{"formula": "RuWCN", "sg": "Pmm2, No. 25", "xc": "MS2", "D(E) averaged from about 0.2 eV below to about 0.2 eV above E_F [states/eV per atom]": 0.550, "mean Fermi speed [10⁵ m/s]": 3.815, "spin polarisation near the Fermi level [%]": -18.31, "largest on-site spin moment [Bohr magnetons]": 0.374}
{"formula": "rutile TiO2", "sg": "P42/mnm", "xc": "PBE0", "theoretical E_g^dir [eV]": 4.186, "measured": "smallest direct gap 3.2 eV (rutile)"}
{"formula": "SbAlNP", "sg": "P3m1, No. 156", "case": "at the lattice parameters of GaAlNP", "xc": "PBEsol", "remark": "without LO-TO splitting", "highest-frequency Γ mode without LO–TO splitting [cm⁻¹]": 689}
{"formula": "half-Heusler TaFeSb", "case": "[110] axis strained uniaxially by -1.5%", "xc": "PBE", "theoretical E_g [eV]": 0.8, "measured": "unstrained TaFeSb (F-43m): band gap 0.53 eV (room-temperature FTIR reflectance)"}